Simulation summary

* C2N2Te in Cmce: HSE06+D3 theoretical band-gap energy 4.3 eV
* C18H10Cl2O2S2 in P-1, under 3 GPa: HSE06+D3(BJ) theoretical band-gap energy 1.8 eV; vs measured: C18H10Cl2O2S2 (P-1) at ambient pressure: optical gap 2.08 eV (295 K, optical spectroscopy)
* CuCoSe2 in P-4m2: rVV10 (remark: not the ground state) theoretical band-gap energy 0.0 eV
* Co6Mg3Al2Si in Immm: r²SCAN-L theoretical band-gap energy 0.0 eV